DFT results

| formula | space group | case | experiment | method | remark | result |
|---|---|---|---|---|---|---|
| Rb2MoO4 | Fd-3m | - | - | r2SCAN+rVV10 | - | net magnetic moment 0.00 μB per atom |
| GdCuHg7Cd3Te4Se8 | P1 | - | - | r2SCAN+rVV10 | the magnetic order is undecided | net magnetic moment 0.29 μB per atom |
| Be4Si3BC3N | P6_3mc | - | - | HSE06 | - | computed least direct gap 3.88 eV |
| Mn2Ti3SnO12 | P2_1 | - | - | r2SCAN+U | - | bulk modulus 223 GPa |
| Cu2ZnSiSeS3 | Cm | - | - | r2SCAN, without spin-orbit coupling, over all directions | - | mean electron effective mass 0.23 electron masses |
| HfFe6Ge6 | Immm | elements: metals | - | r²SCAN | - | energy of the cheapest swap of two unlike atoms 2.27 eV |
| GdBi31O16Se31S | P4mm | - | - | r2SCAN+rVV10 | the magnetic order is undecided | largest atomic moment 6.95 μB; magnetisation 0.04 T; lead of parallel spins over the best other order 0.0 meV per magnetic atom |
| L21 Ni2TaAl(331) slab | - | NSP calculation | - | r²SCAN | - | work function 4.59 eV |
| Zr2MoMnGe2 | P-4m2 | - | - | r²SCAN | - | density 7.61 g/cm³; energy above competing phases 73 meV/atom; cohesive energy 5.27 eV/atom; states at Fermi level 0.55 per eV per atom |
| Nd2Ni12As7 | P-6 | - | - | r²SCAN | - | shear modulus 51 GPa; Young's modulus 138 GPa |
| V2SiO4 | Fd-3m | - | - | r2SCAN+U | - | net magnetic moment 0.00 μB per atom |
| Ni3Cu2Al5 | R-3m | - | - | r²SCAN | - | density 5.99 g/cm³; energy above competing phases 19 meV/atom; cohesive energy 4.48 eV/atom; states at Fermi level 0.27 per eV per atom |
| Ca2FeO3I | P4/nmm | - | - | r2SCAN+rVV10 | - | net magnetic moment 0.00 μB per atom |
| SrCu3O4 | Pm-3n | - | - | r2SCAN+U | - | net magnetic moment 0.00 μB per atom |
| Y2ScO3(OH)Se | R-3m | - | - | r2SCAN+rVV10 | - | formation energy -3.10 eV per atom |
| Ge3Mo4N3 | P63/mcm | - | - | r²SCAN | - | volume 13.1 Å³ per atom |
| anatase TiO2 | - | ion: O, by: vacancy, directions: 1 | - | r2SCAN+rVV10 (on a learned potential's structures, which DFT didn't relax again where its forces were small, with any size correction from that potential's own relaxations) | - | migration barrier for O by vacancies along the easiest path 0.06 eV |
| SrCu2GeS4 | P3121 | - | SrCu2GeS4 (trigonal): band gap 2.8 eV | HSE06 | - | computed band gap 2.49 eV |
| Ta6NbPdSe(001) slab | P4/nmm | - | - | rev-vdW-DF2 | - | work function 4.15 eV |
| B2 YIr(110) slab | - | - | - | r²SCAN | - | surface energy 1.54 J/m² |
| Na2Y14IrO14I14Br5 | P-1 | substitutional Ca impurity at the Y site (Ca_Y) | - | r2SCAN, against HSE06's band edges | - | defect's acceptor level, above the valence-band top 0.50 eV; defect's deepest level, from the nearer band edge 0.50 eV; peak energy of the acceptor's emission 1.56 eV; defect's classical barrier to capture 2.05 eV |
| LaNi2Ir3 | P6/mmm | (21-30) surface, no spin | - | GGA-PBEsol | - | work function 3.99 eV |
| Ba3Ca2Si2N6 | C2/c | - | - | r²SCAN | - | formation energy -1.23 eV per atom |
| Cs(H2S)2(SeH) | Pmc2_1 | - | - | HSE06 | - | volume 21.9 Å³ per atom |
| Pb2Y2O7 | Fd-3m | - | - | r²SCAN | - | volume 13.8 Å³ per atom |
| kotoite (Mg3(BO3)2) | - | ion: Mn2+ | - | a hybrid's calculation of manganese's light (HSE06 ΔSCF on r2SCAN+U's structure, scaled to measurement) | - | energy of Mn²⁺'s emission 1.81 eV |
| zinc-blende InAs | - | - | - | r²SCAN | - | net magnetic moment 0.00 μB per atom |
| BaYCuSe3 | Cmcm | - | - | HSE06 | - | computed band gap 1.81 eV |
| double perovskite Ca3TeO6 | - | - | - | a hybrid's calculation of manganese's light (HSE06 ΔSCF on r2SCAN+U's structure, scaled to measurement) | - | energy of Mn²⁺'s emission 2.14 eV |
| AcCuAs2 | I4/mmm | (114) surface | - | r2SCAN+rVV10 | - | surface energy 0.98 J/m² |
| CsHf12N15 | P-31m | - | - | r²SCAN | - | density 9.80 g/cm³; energy above competing phases 50 meV/atom; cohesive energy 7.09 eV/atom; states at Fermi level 0.14 per eV per atom |
| SrB3C3 | Pm-3n | - | - | r²SCAN | - | formation energy 0.03 eV per atom |